DFT results

According to DFT-LDA, TiO2 in Pbcn (on the lattice of SnO2) has a calculated min. direct gap of 2.087 eV. In the lab, unstrained TiO2 (anatase, I41/amd) shows a smallest direct gap of 3.5 eV. According to GGA-PBEsol, HfZr2TiO8 in #3 (under 3 GPa) has a calculated min. direct gap of 2.992 eV. At the GGA-PBE level, Cd2SeTe in #156 (+2.4% equibiaxial strain in (0001)) shows a calculated min. direct gap of 0.220 eV. According to PBE0@PBE, InGa7Se7S in #156 (+2% [11-20] uniaxial strain) has a calculated min. direct gap of 1.918 eV. At the HSE06@PBE level, Zn2SSe in #156 (+1.5% (0001) biaxial strain, out-of-plane dimension fixed) shows a calculated min. direct gap of 2.685 eV. According to LDA+U, AsNbO4 in #63 has a calculated min. direct gap of 1.348 eV. According to rev-vdW-DF2, Ga2AlBN4 in #156 has a calculated min. direct gap of 2.520 eV. According to HSE, ScBi2GaO6 in #148 (in the unit cell of ScBi2AlO6) has a calculated min. direct gap of 3.828 eV. At the HSE level, LaLuF6 in #10 (in the unit cell of YLuF6) shows a calculated min. direct gap of 9.154 eV. According to GW (G0W0@PBE), BaCdSbF in P4/nmm has a calculated min. direct gap of 0.857 eV. According to GGA-PBEsol, MgO in Pm-3n (-1% biaxial strain in the (001) plane) has a calculated min. direct gap of 2.761 eV. Experimentally, unstrained MgO (Fm-3m) has a band gap of 7.7 eV (direct, optical). At the GGA-PBE level, cubic perovskite BaZrO3 (+1.5% equibiaxial strain in (001)) shows a calculated min. direct gap of 3.333 eV. As measured, unstrained BaZrO3 (cubic perovskite, Pm-3m) has a smallest direct gap of 5.3 eV (Γ-Γ). According to GLLB-SC, BiSbSTe2 in #6 (+2.25% equibiaxial strain in (001)) has a calculated min. direct gap of 0.528 eV. At the HSE06@PBE level, a two-dimensional crystal of BiSb3Se6 shows a calculated min. direct gap of 1.301 eV. At the vdW-DF level, PbGeSi14 in #115 shows a calculated min. direct gap of 0.217 eV. At the GW (G0W0@PBE) level, Zr4Co4BiSb3 in P-43m shows a calculated min. direct gap of 1.849 eV. At the vdW-DF-cx level, β-Sn3N4 in P63/m (remark: doubtful: the gap is so narrow that the bands may be crossed or inverted) shows a calculated min. direct gap of 0.120 eV. Experiment gives Sn3N4 (γ, spinel, Fd-3m) a band gap of 1.55 eV. According to GW (G0W0@PBE), CsGeBr2I in Amm2 has a calculated min. direct gap of 1.633 eV. At the GGA-PBE level, ZrTiO4 in #65 (under uniaxial strain of +1.5% in the [001] direction, other dimensions fixed) shows a calculated min. direct gap of 2.133 eV. As measured, unstrained ZrTiO4 (alloy, Pbcn) has a band gap of 3.65 eV (diffuse reflectance at room temperature). At the HSE06@PBE level, Ga2AlPAs2 in #156 shows a calculated min. direct gap of 1.880 eV. At the optB88-vdW level, rocksalt NaBr shows a calculated min. direct gap of 4.094 eV. In experiments on it, the band gap is 7.7 eV (single crystal). At the GGA-PBE level, β-Y2Si2O7 (+1% [010] uniaxial strain) shows a calculated min. direct gap of 4.828 eV. According to r2SCAN+D3(BJ), HfZrS4 in #164 has a calculated min. direct gap of 1.825 eV. At the HSE level, InBN2 in P-6m2 shows a calculated min. direct gap of 0.479 eV.